Calculated properties

formula & symmetry & case & experiment & method & remark & calculated bandgap energy [eV] \\
\hline
BiTiLa$_2$O$_6$ & R3 & - & - & DFT-PBEsol & - & 0.46 \\
skutterudite Ru$_4$LaP$_{12}$ & - & -0.8% biaxial strain in the (111) plane & unstrained Ru4LaP12 (Im-3): band gap 0 eV (a metal, no gap) & DFT-PBEsol & - & 0.00 \\
SnNi$_2$Sc$_2$Te & R3m & - & - & DFT-PBEsol & - & 0.19 \\
beta-SiC & - & -3% biaxial strain in the (110) plane & unstrained SiC (3C, F-43m): band gap 2.39 eV & GW (G₀W₀@PBE) & - & 1.69 \\
Ti$_2$ZrHfO$_8$ & C2/m & -0.5% biaxial strain in the (100) plane & - & DFT-PBE & - & 2.08 \\
GeSiO$_4$ & I$\bar{4}$ & -0.75% biaxial strain in the (110) plane & - & HSE06@PBE & - & 6.35 \\
cubic double perovskite Pb$_2$ScSbO$_6$ & - & +4.5% biaxial strain in the (001) plane, other dimensions held & - & DFT-PBE & - & 2.16 \\
hexagonal BN & - & -3% uniaxial strain along [1-100], other dimensions held & unstrained BN (hexagonal, P63/mmc): band gap 6.4 eV (approximate) & HSE06@PBE & doubtful: the cell may not be fully relaxed & 4.94 \\
Ti$_2$SrBaO$_6$ & P4/mmm & - & Ba0.5Sr0.5TiO3 (alloy, Pm-3m): optical gap 3.05 eV (film, spin-coated at 5500 rpm on Si(100), annealed 850 C, reflectance Tauc plot) & AM05 & - & 1.75 \\
rock-salt HoSb & - & - & - & DFT (LDA) & - & 0.00 \\
C$_5$Si & P3m1 & - & - & GW (G₀W₀@PBE) & - & 2.10 \\
WO2 & - & sheet & - & HSE06@PBE & - & 2.25 \\
GeSi2N4 & Pm & -3.6% biaxial strain in the (100) plane, other dimensions held & - & HSE06@PBE & - & 5.96 \\
CrAgSe$_2$ & R3m & -0.5% biaxial strain in the (0001) plane & unstrained CrAgSe2 (ordered layered phase, R3m): band gap 0.5 eV (single crystal, optical conductivity from reflectivity) & PBE+U & doubtful: the gap is so narrow that the bands may be crossed or inverted & 0.03 \\
GaP & P63mc & on the lattice of InP & unstrained GaP (sphalerite, F-43m): band gap 2.24 eV (298 K) & HSE03 & - & 0.37 \\
Al$_2$GaPAs$_2$ & P3m1 & at 1.5 GPa & - & GW (G₀W₀@PBE) & - & 1.81 \\
Al2AsSb & P3m1 & - & - & GW (G₀W₀@PBE) & - & 1.13 \\
ScCu2AlO4 & P-3m1 & - & - & GW (G₀W₀@PBE) & - & 3.14 \\
AlIn$_3$P$_4$ & P$\bar{4}$3m & - & AlIn3P4 (alloy, P63mc): band gap 2.05 eV (nanostructure, 300 K, cathodoluminescence) & GW (G₀W₀@PBEsol) & - & 1.73 \\
InSc$_2$YN$_4$ & I$\bar{4}$m2 & - & - & rSCAN & - & 1.19 \\
InSb$_3$Se$_3$Te$_3$ & R3m & - & - & PBE0 & - & 0.92 \\
GaInS$_2$ & - & two-dimensional structure & - & DFT-HSE06 & - & 3.10 \\
polar orthorhombic ZrO$_2$ & - & -1.2% uniaxial strain along [100] & ZrO2 (phase not stated): band gap 5.8 eV (gate oxide) & DFT-PBEsol & - & 3.84 \\
PbSb$_2$Te$_4$ & R$\bar{3}$m & +4.5% biaxial strain in the (0001) plane & - & rev-vdW-DF2 & doubtful: the gap is so narrow that the bands may be crossed or inverted & 0.03 \\
ReZrSe$_4$ & P$\bar{6}$m2 & - & - & DFT (LDA) & - & 0.00 \\
Al$_2$Ga$_3$InP$_6$ & P3m1 & on the lattice of InGa3Al2As6 & - & SCAN & - & 1.05 \\
WSe$_3$ & P4/ncc & - & - & DFT-HSE06 & - & 0.94 \\
GeBiSbTe4 & - & sheet & - & WC & - & 0.82 \\
wurtzite LiF & - & +1% biaxial strain in the (0001) plane & unstrained LiF (Fm-3m): band gap 13.6 eV (direct) & PBEsol+D3(BJ) & - & 7.43 \\
Ca$_4$NSbBr$_2$ & I$\bar{4}$m2 & at 3 GPa & - & revPBE+D3(BJ) & - & 1.55 \\
MoWTe$_4$ & P$\bar{3}$m1 & +1.6% biaxial strain in the (0001) plane & - & HSE06@PBE & - & 1.05 \\
ZnSe & Fm-3m & - & ZnSe (F-43m): band gap 2.7 eV (p-type) & HSE03 & - & 0.00 \\